{"formula": "MgGe14MoO32", "sg": "#65", "xc": "hybrid DFT (HSE06)", "calculated energy gap [eV]": 3.08}
{"formula": "Si2O3Cl2", "sg": "#150", "xc": "hybrid DFT (HSE06)", "calculated energy gap [eV]": 7.35}
{"formula": "WB3", "sg": "#12", "xc": "DFT (r2SCAN)", "calculated energy gap [eV]": 0.00}
{"formula": "Li2BeSiO4", "sg": "Pc", "xc": "an optimally tuned hybrid", "calculated energy gap [eV]": 10.09}
{"formula": "LuRe2C2", "sg": "#63", "xc": "DFT (r2SCAN)", "calculated energy gap [eV]": 0.00}
{"formula": "LaIrZnGeSb", "sg": "#129", "xc": "DFT (r2SCAN)", "calculated energy gap [eV]": 0.00}
{"formula": "Zr8Pt8Au8O", "sg": "#6", "case": "spin polarization neglected", "xc": "DFT (r2SCAN)", "calculated energy gap [eV]": 0.00}
{"formula": "SnO(SO4)", "sg": "#15", "xc": "DFT (r2SCAN)", "calculated energy gap [eV]": 3.74}
{"formula": "Al6C3N2", "sg": "#166", "xc": "hybrid DFT (HSE06)", "calculated energy gap [eV]": 0.44}
{"formula": "InAlO3", "sg": "#161", "xc": "hybrid DFT (HSE06)", "calculated energy gap [eV]": 4.12}
{"formula": "MoCoP", "sg": "Pnma", "xc": "DFT (r2SCAN)", "calculated energy gap [eV]": 0.00}
{"formula": "NaGe2N3", "sg": "#36", "case": "start: r²SCAN", "xc": "GW (G₀W₀@r2SCAN)", "calculated energy gap [eV]": 4.41}
{"formula": "Dy5Pd2Bi", "sg": "#140", "xc": "DFT (r2SCAN)", "remark": "4f levels left out", "calculated energy gap [eV]": 0.00}
{"formula": "Zr2Br6Cl", "sg": "#12", "case": "start: r²SCAN", "xc": "GW (G₀W₀@r2SCAN)", "calculated energy gap [eV]": 1.68}
{"formula": "KAcMo2O8", "sg": "#82", "xc": "hybrid DFT (HSE06)", "calculated energy gap [eV]": 5.17}
{"formula": "CuGaCl4", "sg": "#112", "xc": "DD-r2SCANH with spin-orbit coupling", "calculated energy gap [eV]": 8.35}
{"formula": "Zr3Al3Si4", "sg": "#65", "xc": "DFT (r2SCAN)", "calculated energy gap [eV]": 0.00}
{"formula": "α-LiGaO2", "sg": "#166", "xc": "hybrid DFT (HSE06)", "calculated energy gap [eV]": 5.92, "measured": "LiGaO2 (Pna21): band gap = 5.6 eV (powder, optical band gap)"}
{"formula": "RbGeBr3", "sg": "#161", "xc": "hybrid DFT (HSE06)", "calculated energy gap [eV]": 1.67, "measured": "RbGeBr3 (perovskite): band gap = 2.74 eV"}
{"formula": "BaCa(NO3)4", "sg": "I-4", "xc": "DD-r2SCANH with spin-orbit coupling", "calculated energy gap [eV]": 8.06}
{"formula": "CsYPo2", "sg": "#166", "xc": "hybrid DFT (HSE06)", "calculated energy gap [eV]": 1.67}
{"formula": "BaLa2O2F4", "sg": "#164", "xc": "DD-r2SCANH with spin-orbit coupling", "calculated energy gap [eV]": 7.58}
{"formula": "BaRh2P2", "sg": "#139", "xc": "DFT (r2SCAN)", "calculated energy gap [eV]": 0.00, "measured": "band gap = 0 eV (a metal, no gap)"}
{"formula": "Ba5Te2O11", "sg": "#12", "xc": "r2SCAN+rVV10", "calculated energy gap [eV]": 3.04}
{"formula": "Cs2PtF6", "sg": "#164", "xc": "PBE0", "calculated energy gap [eV]": 5.87}
{"formula": "Nb3Os2CuSn3", "sg": "Cc", "case": "start: r²SCAN", "xc": "GW (G₀W₀@r2SCAN)", "calculated energy gap [eV]": 0.79}
{"formula": "rhombohedral BaTiO3", "xc": "hybrid DFT (HSE06)", "calculated energy gap [eV]": 3.83, "measured": "BaTiO3 (tetragonal, P4mm): band gap = 3.2 eV (approximate)"}
{"formula": "KBF4", "sg": "#88", "xc": "DFT (r2SCAN)", "calculated energy gap [eV]": 9.01}
{"formula": "trirutile-type Li2TiF6", "xc": "DD-r2SCANH", "calculated energy gap [eV]": 10.02}
{"formula": "Li2BaGeSe4", "sg": "#121", "xc": "hybrid DFT (HSE06)", "calculated energy gap [eV]": 2.27, "measured": "band gap = 2.4 eV (powder)"}
{"formula": "W7Mo2Ge", "sg": "#166", "xc": "DFT (r2SCAN)", "calculated energy gap [eV]": 0.00}
{"formula": "LiBaRh", "sg": "#194", "xc": "DFT (PBE)", "calculated energy gap [eV]": 0.00}